Computed values

Compound	Space group	System	Method	Volume [Å³ per atom]	experiment
ordered TiSi0.75Ge0.25	Cmmm	-	GGA-PBEsol	14.5	-
Sn2PbSi5	P-42m	-1.5% uniaxial strain along [001]	GFN1-xTB (tight binding)	26.6	-
NaH2N	P-421m	-1% biaxial strain in the (001) plane	HSE06+D3	9.5	unstrained NaH2N (Fddd): volume 11.79 Å³/atom (diffraction)
Li2NaAuO	P4/mmm	-	r²SCAN	14.4	-